Calculated properties

crystal	symmetry	case	functional	remark	result	measured
rhombohedral antimony	R-3m	-	rev-vdW-DF2	-	volume 31 Å³/atom	volume 30.20 Å³/atom (diffraction)
ZrAl8C7	R-3m	-	DFT-HSE06	-	net magnetic moment 0.0 μB/atom	-
CuGaSnTe4	I-4	temperature: 600, bands: hse06, carriers: electrons, doping: 19	AMSET without the carriers' screening of phonons (r²SCAN's bands fitted to HSE06's, with spin-orbit coupling)	-	mobility of electrons at 600 K by AMSET 80 cm²/(V s); mobility of electrons at 600 K by AMSET along the second-best axis 93 cm²/(V s); share of polar phonons in the pure crystal's scattering of electrons at 600 K 96 %; rate at which polar phonons scatter electrons in the pure crystal at 600 K 42.0 per ps; mobility with 10¹⁹ electrons per cm³ at 600 K by AMSET 62 cm²/(V s); conductivity with 10¹⁹ electrons per cm³ at 600 K by AMSET 100 S/cm	-
tetragonal CaPt2Al2	I4/mmm	-	DFT-r2SCAN	-	density 8.59 g/cm³; energy above competing phases -23 meV/atom; cohesive energy 5.23 eV/atom; states at Fermi level 0.39 per eV per atom	-
triclinic Ba8Bi6O21	P-1	-	DFT-r2SCAN	-	width of the clear window above the lowest plasmon 0.25 eV; width of the hyperbolic range of photon energy 0.00 eV; chroma C* 7; lightness L* 48; redness a* 5; yellowness b* 5	-
rhombohedral Ti3NbN4	R3m	-	linear response in r²SCAN	-	electron-phonon coupling λ 0.53	-
zinc-blende BeSe	F-43m	-	DFT-HSE06	-	computed band gap 3.5 eV	band gap 4.0 eV
AuInSiTe4	C2	-	phonons at Γ and the response to a field (r²SCAN)	-	static permittivity, as AMSET was given it 9.4; polar phonon's effective energy 16 meV	-
orthorhombic iron tetraboride	-	-	DFT-r2SCAN	-	density 4.63 g/cm³; energy above competing phases 14 meV/atom; cohesive energy 5.98 eV/atom; states at Fermi level 0.29 per eV per atom	-
rhombohedral YBiO3	R3c	-	DFT-HSE06	-	volume 16 Å³/atom	-
Rb2K4O	P21/m	-	DFT-r2SCAN	-	mean ε2 of the transitions between bands from 800 to 2500 nm 2.4; mean absorption of a small sphere in water from 700 to 1350 nm 66.3 μm² per μm³; mean absorption of a small sphere in water from 400 to 700 nm 19.5 μm² per μm³	-
rhombohedral NaZnBr3	R-3	-	DFT-r2SCAN	-	density 4.13 g/cm³; energy above competing phases 82 meV/atom; cohesive energy 2.58 eV/atom	-
tetragonal Sc2HfTaCN3	P4mm	spin-orbit: if heavy	Ziman's formula (on r²SCAN's electron-phonon coupling, with PBEsol's spin-orbit correction)	-	rise of the phonon-limited resistivity with temperature at 300 K in r2SCAN, with any correction for spin-orbit coupling 0.425 % per K	-
orthorhombic Mg4NiO5	Immm	temperature: 300	Boltzmann equation in PET-OMat, on a structure that the potential relaxed and DFT didn't	-	share of the lattice thermal conductivity that is tunnelling between modes at 300 K by the Boltzmann equation in a learned potential 3.56 %; share of the heat-carrying phonons' scattering that is by four-phonon collisions at 300 K by the Boltzmann equation in a learned potential 6.7 %; free path beyond which half of the heat is carried at 300 K by the Boltzmann equation in a learned potential 59.7 nm; lattice thermal conductivity along a at 300 K by the Boltzmann equation in a learned potential 21.80 W/(m K); lattice thermal conductivity along b at 300 K by the Boltzmann equation in a learned potential 29.43 W/(m K); lattice thermal conductivity along c at 300 K by the Boltzmann equation in a learned potential 20.06 W/(m K)	-
tetragonal PrDyBiO4Cl	P4mm	-	DFT-HSE06	4f levels left out	computed least direct gap 3.30 eV	-
Cs2RbHf3Ge3SbO16	Cc	-	r²SCANh	without LO-TO splitting	highest zone-center phonon frequency 884 cm-1	-